Q: What does DD-r2SCANH with spin-orbit coupling give for tungsten thiotetrabromide (space group I4)?
A: The theoretical band gap is 2.87 eV.

Task: estimate the evGW0 result for Mg2PN3 (space group Cmc21).
Answer: theoretical band gap 6.07 eV
As measured, it has an optical gap of 5.0 eV (at an unstated temperature, by diffuse reflectance spectroscopy).

Q: What does G0W0 with spin-orbit coupling give for MgAl<sub>2</sub>Se<sub>4</sub> spinel?
A: The theoretical band gap is 3.16 eV.

Q: What does HSE06 hybrid DFT give for rubidium tetrafluoroborate (space group I-42m)?
A: The theoretical band gap is 9.94 eV.